Calculated properties

SCAN0 predicts that PbZrO3 (P21/m) has a calculated Eg (direct) of 5.045 eV.
GW (G0W0 from r2SCAN) predicts that Zr4Pt4SnGeSi2 (Pm) (-2.4% uniaxial strain along [001]) has a calculated Eg (direct) of 1.446 eV.
DD-RSH-CAM gives Al₂MgGeO₆ (R3̄) a calculated Eg (direct) of 8.896 eV and a median optical excitation energy of 16.74 eV.
HSE06 predicts that Ba2Ti2SnO8 (C2/m) has a calculated Eg (direct) of 4.456 eV.
GW (G0W0 from PBE) predicts that Mo₂S₂SeTe (P3m1) (-3% biaxial strain parallel to (0001)) has a calculated Eg (direct) of 1.593 eV.
DD-PBE0 gives CdClI (C2/m) a calculated Eg (direct) of 4.176 eV.
vdW-DF-C09 gives InSiTe₃ (P3̄1m) a calculated Eg (direct) of 0.698 eV.
HISS predicts that Al₂Bi₃ScO₉ (C2/m) has a calculated Eg (direct) of 3.261 eV.
HSE06 predicts that ZnGaNO (Pca21) (+3% uniaxial strain along [100], other dimensions held) has a calculated Eg (direct) of 2.482 eV.
evGW0@PBEsol predicts that YKCs₂Br₆ (Fm3̄m) (+3.6% biaxial strain parallel to (001)) has a calculated Eg (direct) of 6.715 eV.
Experimentally, W2BiCuO8 (P1) at ambient pressure has a smallest direct gap of 1.91 eV (powder, UV-visible absorption). GW (G0W0 from r2SCAN) predicts that W₂BiCuO₈ (P1) (pressure: 5 GPa) has a calculated Eg (direct) of 1.765 eV.
r2SCAN predicts that ordered Ta₁.₅Nb₀.₅O₃ (P1̄) ([100] axis strained uniaxially by +1.2%) has a calculated Eg (direct) of 0.678 eV.